Calculated properties

Compound & Space group & Theory & E_f [eV atom⁻¹] & expt. \\
\hline
GaTi₂ & P6₃/mmc, hexagonal & DFT (r2SCAN) & -0.46 & formation enthalpy = -117 kJ/mol (give or take 0.015, by high-temperature direct synthesis calorimetry) \\
NiO₂H₂ & P3̄m1, trigonal & DFT (r2SCAN) & -1.10 & formation enthalpy = -129.1 kcal/mol, or -1.12 eV/atom (298 K, EMF and calorimetry) \\
NbS₂F₂ & P1̄, triclinic & DFT (r2SCAN) & -2.05 & - \\
SnBaLi₁₂ & Fm3̄c, cubic & DFT (r2SCAN) & -0.10 & - \\